Q: What does DFT-PBE give for AlB<sub>3</sub>N<sub>4</sub> (R3m) (at 1.5 GPa)?
A: The a-axis lattice constant is 2.707 Å, the c-axis length is 26.69 Å, the density is 3.396 g/cm^3, the average nearest-neighbor distance is 1.581 Å, the minimum first-shell distance around B is 1.527 Å and the distance from boron to the furthest atom in its first coordination sphere is 1.651 Å.

Task: estimate the DFT (LDA) result for Zr<sub>2</sub>InC MAX phase (P6<sub>3</sub>/mmc).
Answer: cell volume per atom 17 A^3/atom

Q: What does DFT-r2SCAN give for TaWN<sub>2</sub> (Pmm2) (-0.75% isotropic strain within the (001) plane)?
A: The density of states N(E) averaged over approximately E<sub>F</sub> ± 0.4 eV is 0.382 states/eV per atom, the strain energy E<sub>s</sub> is 3.132 meV/atom and the average in-plane stress (tensile positive) is -6.306 GPa.

Q: What does DFT-PBE give for ditantalum pentoxide (Ta<sub>2</sub>O<sub>5</sub>) (Pbam)?
A: The density is 5.842 g/cm^3, the average nearest-neighbor distance is 1.873 Å, the a-axis lattice constant is 5.781 Å, the lattice constant b is 12.02 Å, the c-axis length is 3.616 Å and the min. NN distance for Ta is 1.827 Å.
As measured, Ta2O5 (rhombic) has a density of 8.2 g/cm³.

Q: What does PET-MAD-S 1.6 (machine-learned potential) give for Pb<sub>2</sub>NbSnO<sub>6</sub> (P4/mmm) (at 12 GPa)?
A: The cell volume per atom is 13 A^3/atom.

Task: estimate the PET-OMAD-S (machine-learned potential) result for Zr3N (R-3c).
Answer: cell volume per atom 18 A^3/atom

Task: estimate the AM05 result for Ca3ZnF8 (Cmmm) (remark: doubtful).
Answer: hole eff. mass (directional harmonic avg.) 4.118 m_e

Task: estimate the DFT (LDA) result for PtAgIr3 (R3m).
Answer: density of states N(E) averaged over approximately E<sub>F</sub> ± 0.2 eV 1.125 states/eV per atom

Q: What does SevenNet-0 (machine-learned potential) give for Pd3PtGe2Si2 (Pm) (+1% uniaxial strain along [100])?
A: The cell volume per atom is 16 A^3/atom.

Q: What does DFT-PBE give for ordered Cd<sub>0.5</sub>Zn<sub>0.5</sub>S<sub>0.5</sub>Se<sub>0.5</sub> (P3m1) (+1% isotropic strain within the (0001) plane)?
A: The strain energy E<sub>s</sub> is 1.247 meV/atom and the average in-plane stress (tensile positive) is 0.966 GPa.

Q: What does MACE-MPA-0 (machine-learned potential) give for GaSbSe3 (Immm)?
A: The frequency of the lowest Γ-point optical mode (negative values denote imaginary frequencies) is -83.88 cm⁻¹.

Q: What does DFT-PBE give for Ba<sub>2</sub>SrHfTi<sub>2</sub>O<sub>9</sub> (Cmmm)?
A: The cell volume per atom is 13 A^3/atom.

Task: estimate the DFT-PBE result for BaSrHf2O6 (P4/mmm) (P4/mmm order with 67% unlike pairs).
Answer: calculated E<sub>g</sub> 3.7 eV

Q: What does DFT-PBE give for YBaCuFeO5 (P4mm)?
A: The density of states N(E) averaged over approximately E<sub>F</sub> ± 0.2 eV is 0.185 states/eV per atom, the spin polarisation near the Fermi level is -7.81 % and the maximum local spin moment is 3.285 Bohr magnetons.

Q: What does DFT-PBEsol give for a sheet of BiGe2SbS5 (+2.25% biaxial strain in its plane) (remark: doubtful)?
A: The conduction band minimum below the vacuum level is 5.3 eV.

Task: estimate the DFT-PBE result for CrMn<sub>5</sub>GaGe (Amm2) (sheared by +1.8% between the [001] and [010] axes) (remark: doubtful).
Answer: net spin moment 0.8 μB/atom

Q: What does DFT-PBE give for diyttrium trichloride (Y<sub>2</sub>Cl<sub>3</sub>) (C2/m) (+2.4% isotropic strain within the (001) plane) (remark: doubtful)?
A: The hole eff. mass (directional harmonic avg.) is 3.036 m_e.

Task: estimate the PBE+U result for Cs<sub>4</sub>EuMg<sub>3</sub>F<sub>12</sub> (R-3m).
Answer: maximum local spin moment 6.740 Bohr magnetons

Q: What does DFT (LDA) give for ordered Cd<sub>0.25</sub>Zn<sub>0.75</sub>S<sub>0.75</sub>Se<sub>0.25</sub> (P3m1)?
A: The calculated E<sub>g</sub> is 1.2 eV.

Q: What does PET-OMat-S (machine-learned potential) give for brookite (titanium(IV) oxide) (-3% isotropic strain within the (001) plane)?
A: The cell volume per atom is 11 A^3/atom.
In the lab, unstrained TiO2 (Pbca) shows a volume of 10.72 Å³/atom (diffraction).

Q: What does GFN1-xTB (tight binding) give for ordered Si<sub>0.5</sub>Ge<sub>0.5</sub>C<sub>7</sub> (Imm2) (+0.75% isotropic strain within the (100) plane)?
A: The cell volume per atom is 7 A^3/atom.

Q: What does DFT-PBEsol give for cobalt monoaluminide (CoAl) (P-6m2)?
A: The E<sub>f</sub> is -0.3 eV/atom.
In experiments on CoAl (ξ), the formation enthalpy is -110 kJ/mol, or -0.572 eV/atom.

Q: What does DFT-PBEsol give for ZrNbO<sub>4</sub> (P4/mmm) (+0.8% [001] uniaxial strain)?
A: The density of states N(E) averaged over approximately E<sub>F</sub> ± 0.2 eV is 0.746 states/eV per atom.

Task: estimate the PET-OMat-S (machine-learned potential) result for SrGe2SiS5 (Cm) (remark: without LO-TO splitting).
Answer: highest phonon wavenumber at q = 0 (without LO–TO splitting) 400 cm⁻¹